Simulation summary

At the GGA-PBEsol level, Mg4PbS2Se2Te [Cm] shows a longitudinal speed of sound in a polycrystal of 4.459 km/s, a transverse speed of sound in a polycrystal of 2.546 km/s and an elastic Debye temperature of 300.0 K.
Experiment gives unstrained MgSiO3 (Pbca) a volume of 10.41 Å³/atom (diffraction). According to rigid-ion Morse (force field), high-pressure clinoenstatite (magnesium metasilicate) (biaxial ε∥ = -1.5%, (001) plane) has a volume of 11 Å³ per atom.